Relaxed structures from a DFT study of B on Se's site in Bi2Se3 (R-3m)

They can include metastable forms and reference structures, such as a clean host or a free molecule. Learned potentials proposed many of the starting structures, and made any amorphous part.

A periodic cell (BBi38Se56, charge +1), relaxed in r2SCAN+rVV10:
95
Lattice="-4.1447 9.5717 -9.76 -14.5063 3.5894 0 -4.1447 11.9646 9.76" pbc="T T T"
Bi -16.569 11.934 -7.858
Bi -12.456 11.997 -7.926
Bi -8.349 11.926 -7.809
Se -14.587 10.766 -6.387
Se -4.144 7.176 -6.315
Se -10.44 10.776 -6.321
Se -12.42 14.367 -6.319
Se -8.278 14.357 -6.294
Bi -18.658 15.618 -6.246
Se -6.573 10.54 -6.132
Se -16.238 14.134 -6.148
Se -10.351 5.966 -3.511
Se -12.448 9.544 -3.49
Se -16.597 9.56 -3.489
Se -6.211 13.143 -3.46
Se -10.367 13.156 -3.475
Se -16.568 16.745 -3.454
Se -12.42 16.749 -3.477
Se -6.129 5.925 -3.426
Se -8.39 9.498 -3.422
Se -4.169 9.568 -3.446
Se -14.456 13.138 -3.428
Se -8.27 16.792 -3.436
Bi -4.148 4.745 -1.963
Bi -8.35 4.785 -1.963
Bi -10.365 8.288 -1.976
Bi -14.52 8.397 -2.01
Bi -10.317 15.576 -1.955
Bi -6.215 8.356 -1.862
Bi -16.561 11.975 -1.914
Bi -12.397 11.954 -1.899
Bi -8.316 11.971 -1.909
Bi -14.466 15.547 -1.925
Bi -18.649 15.553 -1.906
Bi -6.212 15.579 -1.929
Bi -12.437 19.134 -1.914
Bi -16.547 19.158 -1.922
Bi -8.264 19.283 -1.898
Se -10.387 3.637 -0.021
Se -6.234 3.585 0
Se -8.285 7.173 -0.005
Se -4.153 7.214 -0.007
Se -14.513 10.729 -0.042
Se -10.328 10.77 0.006
Se -6.237 10.759 -0.024
Se -16.556 14.341 -0.013
Se -12.429 14.335 -0.01
Se -8.262 14.346 -0.028
Se -18.631 17.922 -0.008
Se -14.481 17.947 -0.012
Se -10.354 17.923 -0.022
Se -20.734 21.524 -0.023
Se -16.568 21.527 0.007
Se -12.43 21.531 -0.02
Se -12.813 6.961 0.245
Se -1.711 3.359 0.285
B -14.504 6.593 1.164
Bi -6.203 5.98 1.902
Bi -12.42 9.648 1.938
Bi -8.304 9.556 1.923
Bi -4.185 9.583 1.893
Bi -14.499 13.172 1.878
Bi -10.313 13.154 1.893
Bi -6.218 13.153 1.924
Bi -16.582 16.741 1.908
Bi -12.403 16.706 1.892
Bi -8.292 16.746 1.908
Bi -18.671 20.29 1.86
Bi -14.519 20.337 1.882
Bi -10.426 20.301 1.918
Bi -10.348 5.96 1.951
Bi -16.589 9.645 1.956
Se -16.619 12 3.439
Se -12.382 11.983 3.44
Se -14.482 15.522 3.433
Se -16.582 19.146 3.429
Se -10.377 8.384 3.475
Se -6.214 8.37 3.459
Se -8.27 11.959 3.469
Se -10.341 15.547 3.456
Se -6.214 15.541 3.458
Se -18.638 15.562 3.458
Se -12.387 19.112 3.467
Se -14.497 8.899 3.65
Se -6.196 10.736 6.248
Se -16.578 14.31 6.243
Se -18.673 17.906 6.232
Se -14.48 10.831 6.343
Se -10.344 10.768 6.285
Se -12.444 14.346 6.285
Se -8.207 14.326 6.377
Bi -10.304 13.184 7.811
Bi -5.927 12.944 7.887
Bi -14.47 13.182 7.87
Bi -16.896 16.513 7.885

A periodic cell (BBi38Se56, charge -2, atomic moments summing to 0.6 μB), relaxed in r2SCAN+rVV10:
95
Lattice="-4.1447 9.5717 -9.76 -14.5063 3.5894 0 -4.1447 11.9646 9.76" pbc="T T T"
Bi -16.794 12.069 -8.123
Bi -8.319 11.969 -7.852
Bi -12.484 11.916 -7.801
Se -4.149 7.226 -6.374
Se -6.173 10.739 -6.381
Se -16.616 14.333 -6.378
Se -14.526 10.783 -6.324
Se -10.339 10.751 -6.285
Se -12.441 14.349 -6.297
Se -8.29 14.351 -6.296
Se -6.23 5.993 -3.479
Se -16.567 9.57 -3.466
Se -12.436 9.569 -3.47
Se -8.279 9.569 -3.47
Se -4.135 9.57 -3.466
Se -14.503 13.165 -3.458
Se -10.359 13.15 -3.463
Se -6.215 13.158 -3.471
Se -16.574 16.755 -3.453
Se -12.431 16.757 -3.462
Se -10.437 5.947 -3.415
Se -8.288 16.811 -3.42
Bi -4.159 4.737 -1.958
Bi -10.303 15.589 -1.952
Bi -6.253 15.58 -1.954
Bi -8.329 4.811 -1.947
Bi -10.368 8.342 -1.948
Bi -14.495 8.383 -1.924
Bi -6.198 8.369 -1.918
Bi -8.286 11.949 -1.917
Bi -16.58 11.961 -1.914
Bi -12.417 11.974 -1.908
Bi -18.648 15.574 -1.912
Bi -14.492 15.553 -1.909
Bi -16.572 19.159 -1.901
Bi -12.414 19.16 -1.931
Bi -12.633 4.663 -1.68
Bi -8.264 19.38 -1.655
B -0.001 0.001 0
Se -10.321 3.582 0.006
Se -6.207 3.597 -0.009
Se -2.087 3.624 -0.003
Se -12.415 7.216 0.006
Se -8.282 7.187 -0.008
Se -4.148 7.197 0.004
Se -14.509 10.772 0.004
Se -10.358 10.781 -0.001
Se -6.212 10.773 0.002
Se -12.438 14.345 0.001
Se -16.584 14.354 -0.002
Se -8.287 14.354 -0.004
Se -18.648 17.93 -0.004
Se -14.514 17.939 0.007
Se -10.381 17.91 -0.005
Se -20.709 21.502 0.003
Se -16.588 21.529 0.009
Se -12.474 21.545 -0.006
Bi -14.531 5.744 1.655
Bi -10.162 20.463 1.68
Bi -10.381 5.967 1.931
Bi -6.223 5.967 1.901
Bi -8.304 9.573 1.909
Bi -4.148 9.553 1.912
Bi -14.51 13.177 1.918
Bi -10.379 13.152 1.908
Bi -6.216 13.166 1.914
Bi -8.301 16.743 1.924
Bi -16.598 16.757 1.918
Bi -12.428 16.784 1.948
Bi -14.466 20.315 1.947
Bi -16.543 9.547 1.954
Bi -12.494 9.536 1.952
Bi -18.636 20.389 1.957
Se -14.51 8.317 3.42
Se -12.359 19.179 3.415
Se -10.364 8.369 3.462
Se -6.222 8.37 3.453
Se -16.581 11.968 3.471
Se -12.437 11.975 3.463
Se -8.293 11.961 3.457
Se -18.662 15.557 3.466
Se -14.516 15.557 3.47
Se -10.36 15.557 3.47
Se -6.23 15.557 3.466
Se -16.566 19.134 3.479
Se -14.506 10.776 6.296
Se -10.355 10.777 6.297
Se -8.271 14.345 6.322
Se -12.456 14.375 6.285
Se -6.178 10.792 6.378
Se -16.622 14.387 6.381
Se -18.646 17.9 6.375
Bi -10.311 13.21 7.8
Bi -14.476 13.157 7.853
Bi -5.999 13.056 8.125

A periodic cell (BBi38Se56, charge +5), relaxed in r2SCAN+rVV10:
95
Lattice="-4.1447 9.5717 -9.76 -14.5063 3.5894 0 -4.1447 11.9646 9.76" pbc="T T T"
Bi -16.536 11.888 -7.909
Bi -8.471 12.04 -7.921
Bi -12.48 12.019 -7.846
Se -14.625 10.786 -6.327
Se -10.429 10.806 -6.313
Se -12.443 14.42 -6.302
Se -8.306 14.395 -6.295
Se -16.961 14.174 -6.185
Se -4.193 7.58 -6.131
Se -5.922 10.593 -6.136
B -4.185 9.589 -5.561
Se -10.441 5.932 -3.49
Se -6.29 5.936 -3.464
Se -16.587 9.569 -3.49
Se -12.461 9.6 -3.492
Se -8.376 9.598 -3.484
Se -4.156 9.596 -3.466
Se -14.493 13.184 -3.492
Se -10.347 13.22 -3.484
Se -6.246 13.221 -3.483
Se -16.584 16.806 -3.491
Se -12.455 16.779 -3.485
Se -8.311 16.882 -3.481
Bi -8.347 4.743 -1.97
Bi -14.518 8.378 -1.958
Bi -6.298 8.365 -1.976
Bi -12.416 12.012 -1.962
Bi -8.277 11.96 -1.974
Bi -8.302 19.163 -2.039
Bi -4.112 4.85 -1.921
Bi -10.451 8.451 -1.895
Bi -16.431 11.938 -1.89
Bi -14.523 15.589 -1.928
Bi -10.428 15.583 -1.931
Bi -6.19 15.61 -1.949
Bi -18.639 15.719 -1.906
Bi -12.445 19.146 -1.943
Bi -16.55 19.176 -1.94
Se -4.191 7.196 -0.063
Se -6.227 10.745 -0.065
Se -14.525 10.779 -0.058
Se -18.675 17.962 -0.052
Se -10.413 3.612 0.026
Se -2.129 3.606 -0.016
Se -12.456 7.161 0
Se -8.352 7.158 0.03
Se -10.379 10.748 -0.03
Se -16.604 14.37 -0.048
Se -12.423 14.384 -0.024
Se -14.5 17.967 -0.011
Se -10.348 17.97 0.015
Se -20.749 21.537 -0.011
Se -16.58 21.572 -0.001
Se -12.449 21.58 0.014
Se -6.189 3.572 0.097
Se -8.297 14.445 0.071
Bi -10.222 6.091 1.819
Bi -8.321 16.576 1.824
Bi -14.574 6.126 1.859
Bi -16.657 9.614 1.863
Bi -12.389 9.586 1.895
Bi -8.256 9.641 1.929
Bi -4.143 9.603 1.902
Bi -6.205 13.108 1.933
Bi -14.546 13.164 1.906
Bi -16.571 16.739 1.903
Bi -12.463 16.709 1.868
Bi -18.693 20.306 1.898
Bi -10.517 20.275 1.869
Bi -14.592 20.37 1.885
Bi -6.197 6.061 1.988
Bi -10.416 13.127 1.951
Se -14.545 8.339 3.406
Se -10.349 8.403 3.435
Se -16.586 11.972 3.443
Se -10.371 15.501 3.443
Se -6.222 15.502 3.43
Se -14.508 15.556 3.44
Se -16.606 19.15 3.439
Se -6.211 8.443 3.485
Se -12.481 11.947 3.465
Se -8.293 11.981 3.481
Se -18.627 15.546 3.463
Se -12.416 19.17 3.451
Se -6.252 10.774 6.22
Se -16.561 14.353 6.212
Se -18.659 17.965 6.213
Se -14.501 10.786 6.267
Se -10.352 10.781 6.264
Se -12.424 14.35 6.278
Se -8.221 14.322 6.299
Bi -6.235 13.173 7.733
Bi -16.591 16.755 7.721
Bi -10.375 13.11 7.839
Bi -14.515 13.159 7.805

A periodic cell (BBi38Se56, charge +4, atomic moments summing to 0.5 μB), relaxed in r2SCAN+rVV10:
95
Lattice="-4.1447 9.5717 -9.76 -14.5063 3.5894 0 -4.1447 11.9646 9.76" pbc="T T T"
Bi -16.59 11.931 -7.989
Bi -8.469 12.046 -7.908
Bi -12.488 12.007 -7.842
Se -14.652 10.812 -6.367
Se -10.423 10.805 -6.303
Se -12.439 14.422 -6.305
Se -8.297 14.397 -6.28
Se -4.179 7.582 -6.158
Se -5.901 10.594 -6.165
Se -16.95 14.172 -6.208
B -4.17 9.588 -5.574
Se -10.437 5.942 -3.481
Se -6.267 5.945 -3.473
Se -16.572 9.563 -3.49
Se -12.453 9.593 -3.495
Se -8.354 9.608 -3.479
Se -4.138 9.598 -3.48
Se -14.481 13.182 -3.481
Se -10.338 13.214 -3.479
Se -6.239 13.222 -3.483
Se -16.57 16.81 -3.478
Se -12.443 16.787 -3.471
Se -8.305 16.898 -3.426
Bi -8.36 4.774 -1.998
Bi -14.504 8.375 -1.956
Bi -6.269 8.362 -1.981
Bi -8.27 11.956 -1.965
Bi -6.205 15.621 -1.957
Bi -4.11 4.829 -1.932
Bi -10.438 8.414 -1.931
Bi -16.425 11.931 -1.888
Bi -12.394 12.012 -1.947
Bi -14.507 15.585 -1.913
Bi -10.394 15.596 -1.936
Bi -18.633 15.731 -1.9
Bi -16.544 19.185 -1.924
Bi -12.434 19.156 -1.928
Bi -8.284 19.242 -1.934
Se -6.216 10.748 -0.056
Se -14.52 10.779 -0.058
Se -10.384 3.62 0.023
Se -2.124 3.624 -0.008
Se -12.431 7.181 -0.003
Se -8.335 7.168 0.031
Se -4.183 7.207 -0.05
Se -10.365 10.757 -0.024
Se -16.596 14.368 -0.045
Se -12.422 14.376 -0.008
Se -18.664 17.954 -0.047
Se -14.493 17.968 -0.002
Se -10.357 17.953 0.024
Se -20.737 21.525 -0.004
Se -16.584 21.57 0.008
Se -12.46 21.586 0.022
Se -6.17 3.578 0.105
Se -8.288 14.448 0.085
Bi -14.556 6.059 1.784
Bi -10.207 6.096 1.813
Bi -8.313 16.577 1.841
Bi -10.462 20.306 1.818
Bi -16.633 9.606 1.878
Bi -12.392 9.573 1.9
Bi -4.13 9.594 1.908
Bi -8.249 9.651 1.929
Bi -10.414 13.125 1.947
Bi -6.191 13.114 1.943
Bi -14.534 13.175 1.914
Bi -16.57 16.745 1.909
Bi -12.448 16.728 1.898
Bi -18.679 20.33 1.908
Bi -14.565 20.365 1.904
Bi -6.183 6.061 1.987
Se -14.53 8.297 3.366
Se -10.341 8.403 3.435
Se -6.218 15.508 3.442
Se -16.601 19.153 3.448
Se -12.395 19.187 3.448
Se -6.204 8.445 3.488
Se -12.471 11.946 3.469
Se -16.581 11.971 3.456
Se -8.283 11.986 3.489
Se -18.619 15.548 3.471
Se -10.363 15.508 3.454
Se -14.507 15.555 3.453
Se -18.659 17.939 6.244
Se -14.498 10.79 6.274
Se -10.343 10.792 6.278
Se -6.215 10.791 6.272
Se -16.581 14.362 6.258
Se -12.428 14.361 6.28
Se -8.198 14.318 6.354
Bi -10.351 13.138 7.834
Bi -6.156 13.148 7.827
Bi -14.499 13.16 7.815
Bi -16.67 16.707 7.821

A periodic cell (BBi38Se56, charge -3), relaxed in r2SCAN+rVV10:
95
Lattice="-4.1447 9.5717 -9.76 -14.5063 3.5894 0 -4.1447 11.9646 9.76" pbc="T T T"
Bi -16.803 12.095 -8.137
Bi -12.476 11.909 -7.792
Bi -8.289 11.957 -7.825
Se -4.142 7.229 -6.359
Se -6.167 10.744 -6.365
Se -16.608 14.338 -6.356
Se -14.519 10.782 -6.305
Se -10.336 10.754 -6.252
Se -12.436 14.349 -6.274
Se -8.291 14.344 -6.263
Se -10.391 5.968 -3.455
Se -6.207 5.999 -3.512
Se -16.568 9.568 -3.508
Se -12.434 9.561 -3.504
Se -8.263 9.575 -3.506
Se -4.124 9.569 -3.492
Se -10.364 13.142 -3.489
Se -6.208 13.145 -3.503
Se -14.501 13.159 -3.482
Se -16.565 16.757 -3.479
Se -12.428 16.754 -3.494
Se -8.29 16.771 -3.464
Bi -4.162 4.72 -1.972
Bi -8.343 4.825 -1.992
Bi -10.36 8.312 -1.997
Bi -14.503 8.36 -1.957
Bi -10.297 15.586 -1.972
Bi -6.27 15.584 -1.984
Bi -6.195 8.363 -1.938
Bi -16.582 11.949 -1.931
Bi -8.291 11.944 -1.933
Bi -12.418 11.964 -1.909
Bi -18.649 15.576 -1.93
Bi -14.489 15.551 -1.918
Bi -16.581 19.166 -1.904
Bi -12.418 19.158 -1.941
Bi -12.667 4.645 -1.613
Bi -8.285 19.408 -1.619
B -0.001 0.001 0
Se -10.313 3.594 0.005
Se -6.197 3.595 -0.004
Se -2.083 3.622 -0.001
Se -12.405 7.22 0
Se -8.273 7.187 -0.007
Se -4.148 7.195 0.005
Se -14.509 10.769 0.011
Se -10.35 10.789 0.003
Se -6.215 10.774 0.002
Se -12.444 14.335 -0.003
Se -16.58 14.35 -0.002
Se -8.286 14.355 -0.01
Se -18.647 17.93 -0.004
Se -14.521 17.937 0.007
Se -10.389 17.905 0
Se -20.712 21.503 0.002
Se -16.596 21.529 0.006
Se -12.481 21.531 -0.004
Bi -14.508 5.715 1.618
Bi -10.126 20.479 1.613
Bi -10.375 5.967 1.942
Bi -6.213 5.96 1.905
Bi -4.145 9.549 1.93
Bi -8.305 9.574 1.918
Bi -14.504 13.18 1.932
Bi -10.377 13.16 1.909
Bi -6.212 13.175 1.932
Bi -16.6 16.761 1.939
Bi -16.524 9.54 1.985
Bi -12.497 9.539 1.973
Bi -12.434 16.812 1.997
Bi -8.291 16.763 1.957
Bi -14.45 20.299 1.993
Bi -18.632 20.403 1.972
Se -14.503 8.354 3.465
Se -10.366 8.37 3.494
Se -6.229 8.369 3.479
Se -16.587 11.979 3.503
Se -12.431 11.984 3.489
Se -8.294 11.965 3.482
Se -14.532 15.549 3.506
Se -18.671 15.555 3.493
Se -10.361 15.564 3.505
Se -6.226 15.556 3.508
Se -16.587 19.124 3.513
Se -12.403 19.156 3.456
Se -14.504 10.78 6.265
Se -10.358 10.776 6.274
Se -8.277 14.344 6.305
Se -12.458 14.369 6.252
Se -6.186 10.786 6.356
Se -16.627 14.381 6.365
Se -18.652 17.895 6.36
Bi -14.504 13.167 7.827
Bi -10.317 13.216 7.792
Bi -5.988 13.028 8.14

A periodic cell (BBi38Se56, atomic moments summing to 0.6 μB), relaxed in r2SCAN+rVV10:
95
Lattice="-4.1447 9.5717 -9.76 -14.5063 3.5894 0 -4.1447 11.9646 9.76" pbc="T T T"
Bi -12.405 11.985 -7.873
Bi -8.267 11.985 -7.809
Bi -16.536 11.904 -7.726
Bi -6.049 8.306 -7.56
Se -16.696 14.331 -6.365
Se -14.494 10.786 -6.285
Se -10.334 10.779 -6.285
Se -8.291 14.346 -6.276
Se -12.451 14.364 -6.293
Se -6.186 10.819 -6.229
Se -3.974 7.065 -6.107
Se -10.358 5.926 -3.464
Se -6.264 6.013 -3.493
Se -16.55 9.582 -3.505
Se -12.403 9.623 -3.501
Se -8.295 9.595 -3.497
Se -4.152 9.583 -3.493
Se -14.521 13.185 -3.497
Se -10.358 13.206 -3.486
Se -6.228 13.188 -3.5
Se -16.583 16.754 -3.496
Se -12.431 16.768 -3.476
Se -8.318 16.866 -3.37
Bi -12.38 4.821 -1.995
Bi -4.149 4.802 -1.997
Bi -18.677 15.575 -1.962
Bi -6.292 15.61 -1.958
Bi -8.265 4.787 -1.869
Bi -14.455 8.425 -1.942
Bi -10.372 8.42 -1.906
Bi -6.218 8.396 -1.918
Bi -16.584 11.967 -1.932
Bi -12.417 12.022 -1.934
Bi -8.295 11.975 -1.946
Bi -14.519 15.555 -1.926
Bi -10.309 15.607 -1.909
Bi -12.436 19.122 -1.94
Bi -16.605 19.154 -1.937
Bi -8.522 19.54 -1.567
Se -2.09 3.61 -0.099
Se -10.358 3.577 0.02
Se -6.182 3.584 0
Se -12.436 7.192 -0.027
Se -8.308 7.167 -0.004
Se -4.168 7.199 -0.024
Se -14.514 10.763 -0.031
Se -10.364 10.76 -0.033
Se -6.232 10.77 -0.004
Se -12.463 14.338 0.028
Se -16.59 14.368 0.005
Se -8.3 14.355 0.031
Se -18.634 17.946 0.015
Se -14.492 17.96 -0.017
Se -20.739 21.515 0.037
Se -16.579 21.537 -0.009
Se -11.699 21.543 -0.014
B -9.534 21.54 -0.019
Se -10.395 17.926 0.102
Bi -14.73 5.577 1.553
Bi -18.657 20.331 1.844
Bi -10.426 5.966 1.927
Bi -6.225 5.992 1.931
Bi -16.531 9.521 1.923
Bi -12.511 9.492 1.947
Bi -4.145 9.53 1.925
Bi -8.322 9.567 1.941
Bi -14.522 13.132 1.949
Bi -10.417 13.141 1.94
Bi -6.218 13.13 1.926
Bi -16.589 16.718 1.904
Bi -12.487 16.727 1.993
Bi -8.285 16.681 1.966
Bi -14.458 20.306 1.963
Se -14.538 8.247 3.368
Se -16.494 19.201 3.427
Se -10.394 8.358 3.492
Se -6.234 8.365 3.487
Se -16.607 11.924 3.488
Se -12.457 11.934 3.497
Se -8.295 11.951 3.492
Se -18.635 15.548 3.478
Se -14.553 15.489 3.519
Se -10.395 15.523 3.51
Se -6.177 15.516 3.483
Se -12.561 19.042 3.596
Se -18.425 18.049 6.113
Se -6.188 10.717 6.223
Se -8.403 14.461 6.157
Se -14.536 10.777 6.27
Se -10.344 10.764 6.269
Se -12.4 14.305 6.328
Se -16.681 14.362 6.392
Bi -6.023 13.23 7.538
Bi -10.325 13.197 7.754
Bi -14.567 13.131 7.881

A periodic cell (BBi38Se56, charge +1), relaxed in r2SCAN+rVV10:
95
Lattice="-4.1447 9.5717 -9.76 -14.5063 3.5894 0 -4.1447 11.9646 9.76" pbc="T T T"
Bi -12.448 11.999 -7.918
Bi -16.559 11.941 -7.835
Bi -8.34 11.933 -7.794
Se -14.575 10.766 -6.353
Se -4.135 7.173 -6.277
Se -10.437 10.77 -6.308
Se -12.408 14.362 -6.292
Se -8.279 14.359 -6.262
Bi -18.674 15.598 -6.25
Se -6.59 10.532 -6.102
Se -16.243 14.146 -6.127
Se -6.152 5.944 -3.461
Se -10.363 5.956 -3.462
Se -12.441 9.538 -3.512
Se -16.582 9.555 -3.514
Se -4.151 9.563 -3.464
Se -14.453 13.123 -3.455
Se -10.362 13.147 -3.496
Se -6.219 13.152 -3.471
Se -16.573 16.747 -3.48
Se -12.421 16.748 -3.503
Se -8.276 16.77 -3.462
Se -8.405 9.485 -3.42
Bi -4.156 4.744 -2.003
Bi -10.378 8.28 -1.963
Bi -14.512 8.394 -2.017
Bi -10.33 15.567 -1.962
Bi -8.346 4.781 -1.949
Bi -6.217 8.353 -1.871
Bi -12.404 11.946 -1.91
Bi -16.561 11.967 -1.915
Bi -8.323 11.96 -1.91
Bi -14.477 15.538 -1.943
Bi -18.657 15.551 -1.914
Bi -6.222 15.585 -1.932
Bi -12.44 19.13 -1.928
Bi -16.56 19.156 -1.937
Bi -8.278 19.283 -1.937
Se -10.391 3.635 -0.013
Se -6.212 3.584 0.011
Se -8.279 7.181 0.002
Se -4.151 7.207 -0.011
Se -14.507 10.725 -0.035
Se -10.334 10.777 0.02
Se -6.231 10.761 -0.02
Se -16.555 14.34 -0.013
Se -12.433 14.328 -0.014
Se -8.265 14.352 -0.027
Se -18.629 17.93 -0.005
Se -14.486 17.946 -0.029
Se -10.347 17.937 -0.021
Se -20.727 21.533 -0.014
Se -16.577 21.531 0.001
Se -12.41 21.528 -0.012
Se -1.727 3.359 0.259
Se -12.826 6.943 0.263
B -14.531 6.57 1.155
Bi -6.193 5.984 1.915
Bi -8.296 9.565 1.936
Bi -4.175 9.584 1.902
Bi -14.497 13.182 1.895
Bi -10.31 13.16 1.908
Bi -6.212 13.161 1.932
Bi -12.393 16.705 1.88
Bi -16.575 16.75 1.922
Bi -8.286 16.753 1.921
Bi -18.66 20.298 1.874
Bi -10.404 20.314 1.931
Bi -14.512 20.35 1.867
Bi -10.334 5.96 1.965
Bi -16.586 9.646 1.965
Bi -12.416 9.65 1.963
Se -12.37 19.122 3.427
Se -10.372 8.386 3.503
Se -6.211 8.373 3.483
Se -16.617 11.996 3.466
Se -12.383 11.993 3.47
Se -8.272 11.967 3.495
Se -14.478 15.537 3.462
Se -6.214 15.544 3.476
Se -18.639 15.564 3.477
Se -10.35 15.555 3.478
Se -16.564 19.147 3.457
Se -14.509 8.868 3.664
Se -6.195 10.735 6.199
Se -16.578 14.324 6.208
Se -18.654 17.905 6.198
Se -14.49 10.836 6.314
Se -10.343 10.77 6.266
Se -8.24 14.334 6.324
Se -12.436 14.352 6.271
Bi -5.926 12.939 7.848
Bi -10.306 13.182 7.803
Bi -14.481 13.182 7.854
Bi -16.913 16.509 7.876

A periodic cell (BBi38Se56, charge +3), relaxed in r2SCAN+rVV10:
95
Lattice="-4.1447 9.5717 -9.76 -14.5063 3.5894 0 -4.1447 11.9646 9.76" pbc="T T T"
Bi -16.572 11.956 -8.004
Bi -8.454 12.061 -7.918
Bi -12.473 11.997 -7.829
Se -14.619 10.806 -6.341
Se -10.408 10.802 -6.288
Se -12.441 14.416 -6.287
Se -8.289 14.395 -6.264
Se -4.171 7.577 -6.177
Se -5.897 10.594 -6.171
Se -16.938 14.17 -6.162
B -4.176 9.577 -5.573
Se -10.388 5.976 -3.464
Se -6.237 5.978 -3.497
Se -16.56 9.556 -3.494
Se -12.444 9.577 -3.521
Se -8.309 9.598 -3.506
Se -4.131 9.595 -3.479
Se -14.481 13.164 -3.479
Se -10.34 13.191 -3.497
Se -6.226 13.207 -3.481
Se -16.573 16.803 -3.479
Se -12.435 16.783 -3.488
Se -8.308 16.838 -3.435
Bi -8.365 4.796 -2.031
Bi -4.117 4.795 -1.958
Bi -14.493 8.361 -1.96
Bi -10.415 8.375 -1.977
Bi -6.24 8.36 -1.978
Bi -8.278 11.939 -1.965
Bi -10.369 15.592 -1.964
Bi -6.24 15.618 -1.976
Bi -16.433 11.914 -1.87
Bi -12.386 11.991 -1.94
Bi -14.506 15.571 -1.916
Bi -18.638 15.73 -1.876
Bi -16.557 19.186 -1.923
Bi -12.437 19.155 -1.934
Bi -8.288 19.327 -1.885
Se -14.512 10.77 -0.051
Se -10.373 3.616 0.017
Se -2.095 3.606 0.002
Se -12.427 7.174 -0.009
Se -4.177 7.21 -0.025
Se -10.351 10.784 -0.002
Se -6.217 10.763 -0.033
Se -16.579 14.363 -0.028
Se -12.433 14.357 -0.001
Se -18.645 17.95 -0.029
Se -10.358 17.945 0.022
Se -14.497 17.967 -0.008
Se -20.734 21.541 0.015
Se -16.604 21.571 0.012
Se -12.464 21.578 0.016
Se -6.162 3.582 0.104
Se -8.331 7.169 0.052
Se -8.292 14.435 0.088
Bi -14.52 6.051 1.78
Bi -10.212 6.081 1.821
Bi -8.303 16.578 1.845
Bi -10.452 20.311 1.794
Bi -16.609 9.602 1.901
Bi -12.384 9.572 1.913
Bi -4.118 9.586 1.919
Bi -8.246 9.658 1.942
Bi -14.516 13.181 1.931
Bi -12.436 16.721 1.906
Bi -16.564 16.756 1.931
Bi -18.659 20.346 1.935
Bi -14.559 20.369 1.904
Bi -6.172 6.062 1.991
Bi -10.399 13.126 1.951
Bi -6.186 13.126 1.96
Se -14.519 8.318 3.393
Se -12.398 19.192 3.417
Se -10.339 8.402 3.456
Se -6.2 8.445 3.51
Se -12.459 11.939 3.491
Se -16.578 11.969 3.481
Se -8.279 11.989 3.519
Se -10.366 15.529 3.478
Se -6.222 15.524 3.471
Se -18.623 15.557 3.49
Se -14.508 15.555 3.487
Se -16.588 19.15 3.487
Se -18.659 17.917 6.247
Se -14.513 10.789 6.266
Se -10.344 10.791 6.264
Se -6.202 10.793 6.266
Se -8.244 14.338 6.343
Se -16.602 14.365 6.261
Se -12.445 14.362 6.251
Bi -14.505 13.164 7.814
Bi -10.347 13.165 7.803
Bi -6.082 13.097 7.868
Bi -16.804 16.623 7.915

A periodic cell (BBi38Se56, charge +2, atomic moments summing to 0.5 μB), relaxed in r2SCAN+rVV10:
95
Lattice="-4.1447 9.5717 -9.76 -14.5063 3.5894 0 -4.1447 11.9646 9.76" pbc="T T T"
Bi -12.441 11.995 -7.899
Bi -16.57 11.948 -7.847
Bi -8.333 11.929 -7.771
Se -14.586 10.768 -6.368
Se -4.126 7.165 -6.282
Se -10.434 10.769 -6.296
Se -12.398 14.361 -6.287
Se -8.271 14.371 -6.257
Bi -18.672 15.602 -6.246
Se -6.596 10.529 -6.091
Se -16.246 14.141 -6.132
Se -16.579 9.563 -3.498
Se -12.437 9.55 -3.49
Se -4.155 9.558 -3.46
Se -14.455 13.131 -3.452
Se -10.354 13.164 -3.489
Se -6.215 13.155 -3.472
Se -16.57 16.74 -3.477
Se -12.42 16.747 -3.496
Se -10.427 5.917 -3.419
Se -6.128 5.911 -3.446
Se -8.425 9.458 -3.417
Se -8.264 16.823 -3.442
Bi -4.126 4.787 -1.951
Bi -14.507 8.39 -2.013
Bi -8.288 4.736 -1.882
Bi -10.387 8.341 -1.893
Bi -6.218 8.349 -1.869
Bi -16.556 11.978 -1.91
Bi -12.407 11.962 -1.907
Bi -8.316 11.967 -1.915
Bi -18.656 15.542 -1.913
Bi -14.477 15.54 -1.937
Bi -10.345 15.566 -1.94
Bi -6.191 15.573 -1.912
Bi -16.551 19.141 -1.934
Bi -12.437 19.119 -1.925
Bi -8.269 19.227 -1.934
Se -10.369 3.633 -0.018
Se -6.217 3.581 0.003
Se -8.278 7.172 0.004
Se -4.149 7.189 -0.028
Se -14.5 10.735 -0.034
Se -6.228 10.745 -0.029
Se -10.328 10.761 0.006
Se -16.553 14.343 -0.013
Se -12.415 14.338 -0.02
Se -8.258 14.341 -0.035
Se -18.629 17.93 -0.014
Se -14.474 17.942 -0.012
Se -10.335 17.942 -0.019
Se -20.711 21.524 -0.02
Se -16.549 21.533 -0.004
Se -12.405 21.535 -0.007
Se -1.73 3.36 0.272
Se -12.822 6.94 0.27
B -14.529 6.578 1.16
Bi -6.188 5.987 1.928
Bi -8.288 9.557 1.938
Bi -4.168 9.591 1.899
Bi -6.206 13.147 1.92
Bi -14.49 13.175 1.889
Bi -10.305 13.163 1.914
Bi -16.561 16.746 1.919
Bi -12.394 16.699 1.877
Bi -8.274 16.746 1.909
Bi -18.655 20.291 1.872
Bi -14.513 20.346 1.874
Bi -10.393 20.309 1.94
Bi -10.329 5.96 1.972
Bi -16.577 9.644 1.959
Bi -12.412 9.646 1.96
Se -12.367 19.109 3.427
Se -10.367 8.384 3.501
Se -6.201 8.371 3.48
Se -16.603 12.001 3.45
Se -12.379 11.993 3.464
Se -8.266 11.962 3.487
Se -18.63 15.55 3.471
Se -14.471 15.541 3.456
Se -10.326 15.541 3.47
Se -6.203 15.536 3.459
Se -16.561 19.147 3.451
Se -14.502 8.87 3.662
Se -6.2 10.724 6.204
Se -16.545 14.307 6.199
Se -18.645 17.921 6.184
Se -14.473 10.823 6.321
Se -10.338 10.761 6.272
Se -12.401 14.343 6.292
Se -8.167 14.295 6.348
Bi -16.697 16.604 7.743
Bi -6.061 13.005 7.77
Bi -10.316 13.137 7.846
Bi -14.463 13.168 7.855
